DFT results

orthorhombic CdZnO2 (Pmc2_1) was studied in DFT-PBE, where its V/N equals 14.6 Å3/atom. delta-titanium hydride was studied in DFT-PBEsol, where its V/N equals 7.0 Å3/atom. As measured, it has a volume of 7.25 Å³/atom (diffraction). hexagonal iron monostannide was studied in SevenNet-l3i5 (machine-learned potential) (remark: not the ground state), where its V/N equals 18.0 Å3/atom. In experiments on it, the volume is 18.15 Å³/atom (diffraction). hexagonal WMo3N4 (P6_3mc) (pressure: 5 GPa) was studied in DFT-r2SCAN, where its V/N equals 9.9 Å3/atom. Within Tersoff (force field), tetragonal C3Si (P-4m2) (biaxially strained by -2% in the (001) plane) is found to have a V/N of 8.7 Å3/atom. monoclinic Sn3GeO4 (Cm) was studied in rev-vdW-DF2, where its V/N equals 17.3 Å3/atom. rhombohedral Co3Cu3Al2 (R-3m) was studied in DFT-PBE, where its V/N equals 11.9 Å3/atom. KNa2SbI6 (P4/m) was studied in DFT-PBE, where its V/N equals 47.4 Å3/atom.